compound & space group & method & result & experiment \\
\hline
tetragonal cesium cobalt antimonide CsCo2Sb2 & I4/mmm, no. 139 & DFT (r2SCAN) & formation energy from the elements -0.12 eV per atom & - \\
thortveitite-type Ge2In2O7 & - & DFT (r2SCAN) & average volume per atom 13.0 Å^3/atom & volume = 12.73 Å³/atom (300 K, diffraction) \\
hexagonal magnesium platinum silicide Mg2PtSi & P63/mmc, no. 194 & DFT (r2SCAN) & average volume per atom 16.9 Å^3/atom & volume = 16.73 Å³/atom (diffraction) \\
Ra3Ga3NbSi2O14 & P321 & DFT (r2SCAN) & average volume per atom 14.8 Å^3/atom & - \\
hexagonal intermetallic RaSn5 & P6/mmm, no. 191 & DFT (r2SCAN) & magnetic moment 0.00 μB per atom & - \\
monoclinic thallium scandium gallium oxide TlScGa2O6 & Cm, no. 8 & a calculation of effective masses (r2SCAN on HSE06's structure, without spin-orbit coupling) & avg. mh* 3.27 m₀; electron effective mass for density of states calculations 0.31 m₀; electron effective mass in the lightest direction 0.29 m₀; electron effective mass in the heaviest direction 0.34 m₀; energy separation to the next conduction band at the CBM 2.77 eV; m*_DOS,h 6.58 m₀ & - \\
LaBi3S6 & Pmn21 & DFT (r2SCAN) & electronic dielectric constant 10.59 & - \\
Cs2CaSiO4 & I-4 & DD-r2SCANH with spin-orbit coupling & DD-r2SCANH minimum direct gap minus fundamental gap 0.00 eV & - \\
hexagonal scandium vanadium carbide ScVC2 & P-6m2, no. 187 & DFT-LDA & formation energy from the elements -0.64 eV per atom & - \\
hexagonal actinium silicide AcSi3 & P63/mmc, no. 194 & DFT (r2SCAN) & mass density 6.05 g/cm³; decomposition energy ΔEd (compound minus competing phases) 123 meV atom⁻¹; E_coh 4.71 eV per atom; DOS(EF) 0.41 per eV per atom & - \\
monoclinic GeO5S & C2/c, no. 15 & r2SCAN, of the electrons alone & optical anisotropy Δn 0.067; refractive index 1.748 & - \\
orthorhombic barium platinum sulfide BaPtS2 & Cmcm, no. 63 & r2SCAN+rVV10 & magnetic moment 0.00 μB per atom & - \\
tetragonal sodium zinc arsenide NaZn2As2 & I4/mmm, no. 139 & rev-vdW-DF2 & average volume per atom 20.8 Å^3/atom & - \\
rhombohedral lithium lanthanum iodide LiLaI2 & R-3m, no. 166 & r2SCAN+rVV10, from the Fermi surface & mean free-carrier plasma frequency ωpl 2.42 eV & - \\
cubic molybdenum ruthenium germanide MoRuGe & F-43m, no. 216 & DFT (r2SCAN) & magnetic moment 0.00 μB per atom & - \\
tetragonal F24Lu8O12Os3 & P-4m2, no. 115 & DFT (r2SCAN) & mass density 5.58 g/cm³; decomposition energy ΔEd (compound minus competing phases) 74 meV atom⁻¹; E_coh 5.67 eV per atom & - \\
monoclinic potassium lithium niobium oxide K4LiNb3O10 & Cm, no. 8 & DFT (r2SCAN) & decomposition energy ΔEd (compound minus competing phases) 99 meV atom⁻¹ & - \\
Cu5Zn4Ga & P4/mmm & DFT (r2SCAN) & α_sol (flat surface) 22 %; negative of the ratio of the real to the imaginary part of the permittivity at 800 nm 3.39; reflectivity at 800 nm 90 %; light transmittance τv of a layer of thickness 10 nm under daylight illumination 37 %; reflectance difference between polarizations at 800 nm 5 points; second-highest principal plasma energy divided by the highest 1 & - \\
tetragonal BrCl4K & I4/mcm, no. 140 & r2SCAN+rVV10 & formation energy from the elements -0.85 eV per atom & - \\
orthorhombic S4SiSnSr & Ama2, no. 40 & DFT (r2SCAN) & high-frequency dielectric constant ε∞ (r2SCAN) 6.45 & - \\
monoclinic lithium magnesium hafnium selenide Li2Mg2HfSe5 & C2/m, no. 12 & DFT (r2SCAN) & formation energy from the elements -1.46 eV per atom & - \\
CdGeO3 ilmenite & R-3, no. 148 & DFT (r2SCAN) & largest principal effective mass of holes 3.57 m₀; energy separation to the next band at the valence band maximum 0.36 eV; minimum CB to CB+1 separation ΔE_min around the CBM 4.20 eV; smallest energy separation to the next band among states near the valence band maximum 0.00 eV; splitting between the spin-up and spin-down conduction band minima 0.00 eV; splitting between the spin-up and spin-down valence band maxima 0.00 eV & - \\
orthorhombic platinum indium antimonide Pt2InSb & Pmma, no. 51 & phonons alone in r2SCAN, at 300 K & electron MFP at room temperature from r²SCAN 12.4 nm & - \\
tetragonal lutetium palladium cadmium antimonide LuPd2CdSb2 & P-4m2, no. 115 & anisotropic Eliashberg theory in PBEsol & superconducting critical temperature Tc (anisotropic Migdal–Eliashberg) 0.0 K & - \\